Calculated properties

Cd1 H6 Ir1 Na1 [No. 216], constrained to the NaMgIrH6 lattice by RS-DDH -> calculated smallest direct gap 5.670 eV
Cu2 La1 Lu1 O2 S2 [No. 99] by PBEsol -> calculated smallest direct gap 1.350 eV
anticotunnite dilithium oxide, under uniaxial strain of -0.5% in the [010] direction by HISS -> calculated smallest direct gap 8.660 eV
Ca5 Se4 Te1 [No. 87], (001) in-plane biaxial strain of -3% by M06 -> calculated smallest direct gap 4.111 eV
Ba2 H5 Ir1 [No. 107] by SCAN -> calculated smallest direct gap 0.437 eV
Al2 As2 Ga1 Sb1 [No. 156] by sX-LDA -> calculated smallest direct gap 0.620 eV, hole mass (harmonic mean over directions) 0.216 m_e
Cu2 Sr1 Te2 [No. 139], under uniaxial strain of -2.4% in the [100] direction by HSE12s+SOC -> calculated smallest direct gap 1.067 eV, energy relative to the unstrained cell 4.064 meV/atom, uniaxial stress, positive in tension -2.190 GPa
Cu3 In1 S2 [No. 12] by r²SCAN0 -> calculated smallest direct gap 2.311 eV
wurtzite indium monoarsenide, (0001) in-plane biaxial strain of -1.5% by sX-LDA -> calculated smallest direct gap 0.159 eV [experiment: InAs (wurtzite, P63mc): band gap 0.44 eV (nanostructure, 300 K, polarized photocurrent spectroscopy)]
S5 Se3 Sn3 Zr1 [No. 160] by TASK -> calculated smallest direct gap 1.042 eV
S2 Se2 Sn1 Zr1 [No. 164] by r²SCAN+rVV10 -> calculated smallest direct gap 1.264 eV
LuScNb2O8 [I-4m2] by HSE06 -> calculated smallest direct gap 5.300 eV